When NaTlSe2 (R-3m, no. 166) is calculated with PET-OMat-S (machine-learned potential), the elastic constant C44 is 16.03 GPa, the Poisson's ratio (Hill average) is 0.342, the longitudinal speed of sound in a polycrystal is 2.790 km/s, the transverse speed of sound in a polycrystal is 1.366 km/s and the elastic Debye temperature is 153.4 K.
When RhAl3 (Pm-3n, no. 223) is calculated with DFT-PBEsol, the density of states within about 0.2 eV of the Fermi level is 0.170 states/eV per atom, the shear modulus (Hill average) is 94.04 GPa, the Young's modulus (Hill average) is 232.1 GPa, the energy relative to the P63/mmc structure is 45.80 meV/atom, the Poisson's ratio (Hill average) is 0.234 and the longitudinal speed of sound in a polycrystal is 7.157 km/s.
When Cs2SiCl6 (Fm-3m, no. 225) is calculated with PET-MAD-S 1.6 (machine-learned potential), the lowest optical phonon at the zone centre (negative if imaginary) is 67.51 cm⁻¹, the mean lattice thermal conductivity at 300 K is 0.888 W/(m K) and the mean lattice thermal conductivity at 300 K with a single isotope of each element is 0.909 W/(m K).
When In3Al2P2As3 (R3m) (-0.5% biaxial strain in the (0001) plane) is calculated with DFT-r2SCAN, the volume is 24.9 Å³/atom.
We ran HSE06+BSE on Ca2Hf3O8 (C2/m) (+2.25% shear strain between [100] and [010]) and found that its binding energy of the lowest direct exciton is 0.798 eV, its energy of the lowest bright exciton is 5.234 eV and its refractive index at 589 nm with excitons is 2.011.
When Al2SeS (Pmn2_1, no. 31) is calculated with DD-r2SCANH, the calculated smallest direct gap is 2.927 eV.
When NbP2 (C2/m) is calculated with DFT-r2SCAN (remark: without LO-TO splitting), the highest zone-center phonon frequency is 439 cm-1.
When Rh4Bi4Se3S (R3, no. 146) is calculated with evGW0@PBEsol, the calculated band gap is 0.69 eV.
We ran HSEsol on In4NAs3 (Amm2, no. 38) (-2.25% biaxial strain in the (001) plane) and found that its volume is 23.6 Å³/atom.
When Ti2VAu (P4_2/mmc, no. 131) is calculated with DFT-PBEsol, the formation energy is -0.31 eV/atom.
When Ga2O3 (C2/m) is measured, the highest zone-centre phonon is 767 cm⁻¹ (at room temperature, by Raman scattering, on a single crystal). We ran DFT-r2SCAN on beta-Ga2O3 (C2/m) (-1.5% biaxial strain in the (010) plane) (remark: without LO-TO splitting) and found that its highest zone-center phonon frequency is 786 cm-1.
We ran PET-OMat-S (machine-learned potential) on RuCo3Ni2 (P3m1, no. 156) and found that its shear modulus (Hill average) is 97.09 GPa, its Young's modulus (Hill average) is 249.8 GPa, its elastic constant C11 is 345.7 GPa, its elastic constant C12 is 141.9 GPa, its elastic constant C13 is 110.5 GPa and its elastic constant C33 is 340.1 GPa.